{"compound": "ilmenite-type zinc metastannate", "system": "uniaxially strained by +3.6% along [0001]", "method": "WC", "calculated bandgap energy [eV]": 1.19, "measured": "unstrained ZnSnO3 (R-3): band gap = 3.7 eV (powder, optical absorption)"}
{"compound": "lonsdaleite germanium", "system": "uniaxially strained by -3% along [1-100]", "method": "Tersoff (force field)", "total energy per atom referenced to zero strain [meV atom⁻¹]": 9.263, "uniaxial tensile stress (negative in compression) [GPa]": -4.339}
{"compound": "ZrSc2Se4", "space_group": "#65", "method": "PET-OMat-S (machine-learned potential)", "remark": "without LO-TO splitting", "highest phonon wavenumber at q = 0 (without LO–TO splitting) [cm-1]": 254}
{"compound": "zinc silicate", "space_group": "#164", "method": "LAK", "remark": "doubtful: it includes the strain energy of another functional's geometry", "heat of formation [eV per atom]": -2.22, "measured": "Zn2SiO4 (R-3): formation enthalpy = -1636.7 kJ/mol (298 K)"}